DFT results

| compound | symmetry | case | experiment | method | remark | result |
|---|---|---|---|---|---|---|
| tetragonal Pb3Si5 | I-42m | keeping the Sn3Si5 lattice | - | GW (G₀W₀@r²SCAN) | - | calculated direct band gap 0.665 eV |
| tetragonal SnAu2MgCa | I-4m2 | - | - | OFR2 | - | electronic density of states near the Fermi level (within about 0.2 eV) 0.533 states/eV per atom |
| ε-Ti2N | P42/mnm | - | volume = 12.37 Å³/atom (diffraction) | MS0 | - | cell volume per atom 12.3 Å³/atom |
| monoclinic GaIn3TeSeS2 | Cm | - | - | rVV10 | - | bulk modulus 27 GPa |
| Sc2InGaN4 | Cmmm | +3.6% biaxial strain in the (100) plane | - | r2SCAN meta-GGA | - | cell length a 6.246 angstrom; b-axis lattice constant 9.414 angstrom; lattice parameter c 3.263 angstrom; calculated density 5.721 g/cc; mean nearest-neighbour distance 2.233 angstrom; shortest Sc–X distance (X in the first shell) 2.259 angstrom |
| monoclinic MgCu2SiSe2Te2 | C2 | - | - | PET-OMat-S (machine-learned potential) | - | min. optical phonon freq. at Γ (imag. as negative) 47.74 1/cm |
| tetragonal Ga2CdNb | P4/mmm | - | - | optB88-vdW | without LO-TO splitting | highest optical phonon frequency at Γ 207 1/cm |
| NaKCl2 | R-3m | - | - | HSE06+BSE | - | exciton binding energy (lowest direct state) 1.011 eV; optical gap (lowest bright exciton) 5.360 eV; RI at 589 nm (incl. excitons) 1.732 |
| trigonal SnHfSe2Te2 | P-3m1 | - | - | optB88-vdW | - | cell volume per atom 29.6 Å³/atom |
| monoclinic NbScS4 | P2/c | - | - | DFT-LDA | - | cell volume per atom 19.8 Å³/atom |
| orthorhombic BaO3 | Aea2 | pressurized to 2.5 GPa | - | r2SCAN meta-GGA | - | calculated direct band gap 3.166 eV |
| tetragonal ordered Ga0.6Al0.4N | I-4m2 | - | - | DFT-LDA | - | cell volume per atom 10.8 Å³/atom |